Computed values

BaPbTeSe (P4/mmm); r²SCAN+rVV10 shifted to the HSE06 gap; calculated onset above band gap: 0.30 eV; onset of direct absorption at 10 per μm: 2.05 eV; direct absorption at 589 nm: 15 per μm; efficiency of an ideal solar cell 0.5 μm thick by direct absorption: 22.8 %
Y3CoAl3Sn2 (P-62m), 119Sn nuclear gamma resonance (NGR) spectrum; DFT (r2SCAN); isomer shift against CaSnO3 or SnO2 (Sn): 1.78 mm/s; quadrupole splitting (Sn): 1.27 mm/s; field gradient Vzz (Sn): -15.3 ×10²¹ V/m²; field gradient's asymmetry (Sn): 0.00
C10H14 (P21/c); r²SCAN+rVV10; energy above hull: 83 meV/atom; cohesive energy: 4.68 eV/atom; density: 1.11 g/cm³
Y2CuAl3 (P3m1); DFT (r2SCAN); nearest neighbours (Cu–Al): 2.59 Å; nearest neighbours (Al–Al): 2.61 Å; nearest neighbours (Y–Cu): 2.94 Å; nearest neighbours (Y–Al): 3.03 Å
RbGdP4O12 (P21/c); DFT (r2SCAN); volume: 13.6 Å³ per atom; vs experiment: volume 13.69 Å³/atom (298 K, diffraction)
Ca2Cu2Al (C2/c); DFT (r2SCAN); mean Bader basin volume (Ca): 15.0 Å³; mean Bader basin volume (Cu): 25.9 Å³; mean Bader basin volume (Al): 23.5 Å³
Mn2Co4GaSi (R-3m); DFT (r2SCAN); shear modulus: 119 GPa; Young's modulus: 301 GPa; Poisson ratio: 0.27; density: 8.27 g/cm³; hydrostatic bulk modulus: 218 GPa; universal anisotropy index: 0.85
YSn2 (Cmmm), 119Sn Mössbauer spectrum; DFT (r2SCAN); mean isomer shift against CaSnO3 or SnO2: 2.20 mm/s
Mg8RhIn5 (I-4); DFT (r2SCAN); interband ε2 (0.5 eV): 175; interband ε2 (0.75 eV): 124; interband ε2 (1 eV): 81; interband ε2 (1.25 eV): 50; interband ε2 (1.5 eV): 34; interband ε2 (2 eV): 20
SrLaPdGe2 (C2/m); DFT (r2SCAN); interband ε2 (0.5 eV): 22; interband ε2 (0.75 eV): 16; interband ε2 (1 eV): 18; interband ε2 (1.25 eV): 19; interband ε2 (1.5 eV): 19; interband ε2 (2 eV): 14
MgAgAu2Zn (P21/m); DFT (r2SCAN); mean Bader charge (Mg): 1.61 e; mean Bader charge (Ag): -0.20 e; mean Bader charge (Au): -0.92 e; mean Bader charge (Zn): 0.42 e
Ca2IrSi (R3m); r²SCAN+rVV10; interband ε2 (0.5 eV): 47; interband ε2 (0.75 eV): 23; interband ε2 (1 eV): 10; interband ε2 (1.25 eV): 6.3; interband ε2 (1.5 eV): 5.2; interband ε2 (2 eV): 8.1
Ni6Rh5Pt (Immm); DFT (r2SCAN); states at the Fermi level per eV per atom of its element (Ni 3d): 1.01; states at the Fermi level per eV per atom of its element (Rh 4d): 0.95; states at the Fermi level per eV per atom of its element (Pt 5d): 0.66
BaSrMgSn (F-43m); DFT (r2SCAN); nearest neighbours (Ba–Mg): 3.61 Å; nearest neighbours (Ba–Sn): 3.61 Å; nearest neighbours (Sr–Mg): 3.61 Å
Ba8As5Te (I-4); r²SCAN+rVV10; calculated band gap with spin-orbit coupling: 0.00 eV
Cs4LaNp3O12 (I4/mmm); r²SCAN+U; magnetic moment: 0.00 μB per atom
Tm2CuB4O10 (P21/c); hybrid DFT (HSE06) (remark: 4f levels left out); calculated least direct gap: 3.95 eV
AgPt(PO4)2 (P-1); DFT (r2SCAN); shear modulus: 29.9 GPa; Young's modulus: 68.6 GPa; Poisson ratio: 0.15; density: 5.20 g/cm³; hydrostatic bulk modulus: 21.3 GPa; universal anisotropy index: 4.2
OsOF5 (Pna21); r²SCAN+rVV10 shifted to the HSE06 gap; refractive index at long wavelengths: 1.89; electronic permittivity: 3.58; refractive index at 589 nm: 1.96; birefringence at long wavelengths: 0.092; birefringence at 589 nm: 0.096; Abbe number: 14
AgGa8Al6 (P-3); DFT (r2SCAN); interband ε2 (0.5 eV): 263; interband ε2 (0.75 eV): 118; interband ε2 (1 eV): 81; interband ε2 (1.25 eV): 50; interband ε2 (1.5 eV): 36; interband ε2 (2 eV): 27
Y6ZnS5 (C2/m); DFT (r2SCAN); colour CIELAB (L*): 74; colour CIELAB (a*): 0.00; colour CIELAB (b*): 14; colour CIELAB (C*): 14
NiAgSb6 (C2/m); r²SCAN+rVV10; electrons per atom (filled shells, Sb 5p): 3.3; band centre from the Fermi level (filled shells, Sb 5p): -3.33 eV
AgGaTeS (Cc); r²SCAN+rVV10; field gradient Vzz (Ag): 5.50 ×10²¹ V/m²; field gradient's asymmetry (Ag): 0.47; field gradient Vzz (Ga): -0.66 ×10²¹ V/m²; field gradient's asymmetry (Ga): 0.28; quadrupole coupling size (Ga): 2.71 MHz; highest NQR line (Ga): 1.37 MHz
PtCu6Au (P4/mmm); DFT (r2SCAN); absorption of a small sphere in water (400 to 700 nm): 21 μm²/μm³; absorption of a small sphere in water (700 to 1350 nm): 3.5 μm²/μm³